DFT results

We ran DFT-PBEsol on the (110) surface of Zr2TaRh [P4/mmm] (9.3 Å film) and found that its computed band gap is 0.00 eV. We ran hybrid DFT (HSE06) on the (110) surface of Ca2Ti3O8 [C2/m] (5.2 Å film) and found that its computed minimum direct energy gap is 4.618 eV. When the Cr8 V1(100) surface [I4/mmm] (4.2 Å film) is calculated with DFT-PBEsol (remark: doubtful: the cells may be in different spin or electronic states, so their differences needn't come from the stated change), the electronic DOS in a window of about ±0.2 eV centered on the Fermi energy is 1.185 states/eV per atom. When Ca1 Eu1 Fe4 Si4 [Cmmm] is calculated with DFT (r2SCAN) (remark: doubtful: it relaxed to a cell whose proportions differ from the given one's by over 8%), the volume per atom is 15.9 Å³/atom. When a neutral Pb interstitial in PbO [I4/m] (24-atom cell) is calculated with TASK, the computed widest band gap in the vicinity of the Fermi level is 2.075 eV and the computed highest occupied to lowest unoccupied eigenvalue gap is 0.000 eV. Experiment gives undoped PbO (tetragonal alpha-PbO (litharge), P4/nmm) a band gap of 1.8 eV (single crystal, reflectivity). When Pb substituting for Mo in MoPd6Al [P4/mmm] (1 in 4) is calculated with r2SCAN+rVV10, the substitution energy is -1.09 eV. We ran hybrid DFT (HSE06) on a (001)-oriented film of Pb2O3 (lead sesquioxide) (about 9 Å thick, with Ge for the outermost Pb) and found that its electron affinity χ is 5.33 eV. When the Mo1 O6 Rh2(001) surface [P4_2/mnm] (18.0 Å film) is calculated with HISS (remark: doubtful: it includes the strain energy of another functional's geometry), the surface formation energy is 1.75 J m-2.